When TiCu2Ni2 in No. 139 (on the lattice of TiCu2Al2) is calculated with r2SCAN, the mean nearest-neighbour distance is 2.569 angstrom and the Ni-site bond length averaged over the 14 nearest neighbours is 2.717 angstrom.
When SnCdTe2 in No. 156 (+3% biaxial strain in the (0001) plane, other dimensions held) is calculated with r²SCAN+rVV10, the mean nearest-neighbour distance is 2.878 angstrom, the minimum first-shell distance around Te is 2.754 angstrom and the maximum distance from Te to its first-shell neighbors is 3.019 angstrom.
We ran r2SCAN on BaAlF6 in Fm-3m and found that its ΔHf is -3.36 eV per atom.
When Zr3CuZn2 in No. 123 is calculated with HISS, the calculated VBM–CBM gap is 0.00 eV.
When Ba4PtPd in No. 12 is calculated with HSE06, the calculated VBM–CBM gap is 0.00 eV.
We ran PBEsol on Ti7NbC4 in R3m (remark: without LO-TO splitting) and found that its maximum zone-center phonon frequency (no LO-TO splitting) is 728 cm^-1.
When Li2PtO3 in No. 12 is calculated with HSEsol, the calculated lowest direct band-gap energy E_dir is 3.721 eV. When it is measured, the band gap is 2.3 eV (UV-visible reflectance).
When RbNaCdF6 in P312 is calculated with PBEsol (remark: doubtful: a missing or small moment may come from starting with too little spin, or none), the lowest zone-center optical phonon frequency (negative if imaginary) is 43.41 cm^-1.